With PBEsol+D3, we obtain for LaAg3Sb2(10-10) surface [P-3m1, No. 164] (12.0 Å thick film) (remark: doubtful: it includes the strain energy of another functional's geometry) a surface energy σ of 1.3 J/m2.
With DFT-PBEsol, we obtain for BaMgPtGe2(100) surface [I-4m2, No. 119] (4.4 Å thick film) a surface energy σ of 0.8 J/m2.
With DFT-PBEsol, we obtain for HfCu4Al [F-43m, No. 216] an electronic DOS in a window of about ±0.4 eV centered on the Fermi energy of 0.440 states/eV per atom.
Calculations on the (010) surface of Zr3Ir2NiZnAl2 [Amm2] (12.2 Å film) with DFT-r2SCAN yield an electronic DOS in a window of about ±0.2 eV centered on the Fermi energy of 0.634 states/eV per atom.
With DFT-r2SCAN, we obtain for a neutral V vacancy (next to 6 N) in Nb2VCN2 [P3m1] (48-atom cell) an electronic DOS in a window of about ±0.4 eV centered on the Fermi energy of 0.420 states/eV per atom, a spin polarization near E_F of 9.71 %, a total spin moment m_s of the cell of 3.088 μB and a largest atomic spin magnetic moment of 0.737 μB.
With DFT-PBEsol, we obtain for BaBi3(111) surface [Pm-3m, No. 221] (5.8 Å thick film) a surface energy σ of 0.4 J/m2.
With DFT-r2SCAN, we obtain for a substitutional palladium impurity at the tin site (PdSn) in stannite-type Ag2ZnSnS4 (1 in every 4 substituted) a length of lattice vector a of 5.519 Å, a length of lattice vector c of 11.77 Å, an average distance from the dopant site to its 4 nearest neighbors of 2.313 Å and a relative change in volume per atom of -2.257 %.
Calculations on a neutral lanthanum vacancy defect (VLa) in LaPtSb [P6_3mc, No. 186] (24-atom simulation cell) with HSEsol yield an electronic DOS in a window of about ±0.4 eV centered on the Fermi energy of 0.363 states/eV per atom.
With DFT-r2SCAN, we obtain for the (010) surface of SrCF [C2/m] (8.1 Å film) a computed energy gap of 3.7 eV.
With r2SCAN+D3(BJ), we obtain for Ti6SiC2F6 [P-31m] (remark: doubtful: the cell and its end members may not have kept one structure) a mixing energy relative to Ti2CF2 and Ti2SiF2 in the P-3m1 structure of 132.6 meV per atom.
Calculations on Mg2Y [I4_1/amd, No. 141] with DFT-PBEsol yield a formation enthalpy of 0.0 eV/atom. Experimentally, Mg2Y (P63/mmc) has a formation enthalpy of -42.61 kJ/mol (calorimetry).
With DFT-HSE06, we obtain for a substitutional niobium impurity at the vanadium site (Nb_{V}) in SrVO3 [P2_1/m, No. 11] (1 in every 6 substituted) a computed HOMO-LUMO energy gap ΔE_HL of 1.621 eV, a total spin moment m_s of the cell of 6 μB and a largest atomic spin magnetic moment of 1.536 μB.
Calculations on a neutral boron vacancy defect (VB) in ScRh3B2 [P6/mmm, No. 191] (36-atom simulation cell) with DFT-PBEsol yield an electronic DOS in a window of about ±0.4 eV centered on the Fermi energy of 0.434 states/eV per atom.
Calculations on a neutral selenium vacancy defect (VSe) in scheelite-type CaSeO4 (24-atom cell, μ_i = μ_i(pure element)) with DFT-PBEsol yield an E_f of 6.2 eV.
Calculations on a substitutional arsenic impurity at the silicon site (AsSi) (site 2 of 4) in SnSi2 [P2/m, No. 10] (1 in every 16 substituted) with r2SCAN+D3(BJ)-ATM (remark: doubtful) yield a total spin moment m_s of the cell of 0.258 μB and a largest atomic spin magnetic moment of 0.054 μB.
Calculations on the (010) surface of RbSbS2 [P-1] (9.2 Å film) with DFT-r2SCAN yield a computed minimum vertical band gap of 2.187 eV.
Calculations on a neutral barium vacancy defect (VBa) (site 1 of 2) in Ba3ScNb2O9 [P-3m1, No. 164] (30-atom simulation cell) with DFT-PBEsol yield an electronic DOS in a window of about ±0.4 eV centered on the Fermi energy of 0.000 states/eV per atom.
With DFT-PBEsol, we obtain for Cd4HgS4Te [Imm2] a G_VRH of 15.98 GPa, an E_Hill of 43.78 GPa, a Poisson's ratio from the Hill-averaged bulk and shear moduli of 0.370, an aggregate compressional wave velocity V_P of 3.696 km/s and a transverse sound velocity v_t of the polycrystalline aggregate of 1.679 km/s.
Calculations on a substitutional strontium impurity at the lanthanum site (SrLa) (20-fold site) in LaCo4B [P6/mmm, No. 191] (1 in every 6 substituted) with DFT-HSE06 (remark: doubtful: it includes the strain energy of another functional's geometry) yield an energy of substitution of -1.7 eV.
Calculations on the (100) surface of Nb6WPd [I4/mmm] (6.9 Å film) with DFT-HSE06 yield a computed energy gap of 0.0 eV.
With DFT-PBEsol, we obtain for RbNaMgO2(001) surface [C2/c, No. 15] (4.6 Å thick film) an ionization potential (IP) of 3.3 eV.
With DFT-HSE06, we obtain for a neutral strontium vacancy defect (VSr) in SrMg2Y [P4/mmm, No. 123] (32-atom cell, μ_i = μ_i(pure element)) (remark: doubtful: it includes the strain energy of another functional's geometry) an E_f of 1.8 eV.
With DFT-PBEsol, we obtain for PtNiGa [P-1] a mean atomic volume of 13 Å³/atom.
Calculations on a nanosheet of BiSbSeTe2 [Cm, No. 8] (number of layers: 2) with SG4 yield a computed energy gap of 0.4 eV.
With DFT-PBEsol, we obtain for the (10-10) surface of HfRhGe [P-62m] (22.7 Å film) an electronic DOS in a window of about ±0.2 eV centered on the Fermi energy of 0.659 states/eV per atom.
Calculations on FeCuAl [P4/nmm, No. 129] with DFT-PBEsol yield a formation enthalpy of -0.2 eV/atom.
Calculations on SrP3 [C2/m, No. 12] with DFT-r2SCAN yield a reflectivity at 589 nm of 33.48 %, a n(589 nm) of 3.650, an extinction coefficient k at 589 nm of 0.571, a n(193 nm) of 2.083 and an extinction coefficient k at 193 nm of 2.283.
With DFT-HSE06, we obtain for CaLa4Te5 [I4/mmm] (remark: doubtful: it includes the strain energy of another functional's geometry) a formation enthalpy of -1.8 eV/atom.
With DFT (LDA), we obtain for SrZrAs2O8 [C2/m, No. 12] a mean atomic volume of 14 Å³/atom.
Calculations on PdAu4Sn [P-1] with DFT-PBEsol yield an electronic DOS in a window of about ±0.4 eV centered on the Fermi energy of 0.340 states/eV per atom.
With HSE12s, we obtain for a (101)-oriented slab of Ti3RuZn2 (slab thickness ca. 9 Å, Miller indices {310} referred to the underlying cubic lattice) an electronic DOS in a window of about ±0.2 eV centered on the Fermi energy of 0.524 states/eV per atom.
With DFT-r2SCAN, we obtain for a substitutional phosphorus impurity at the oxygen site (PO) (next to 4 Gd) in pyrochlore Gd2Ti2O7 (1 in every 28 substituted) an energy of substitution of 9.8 eV.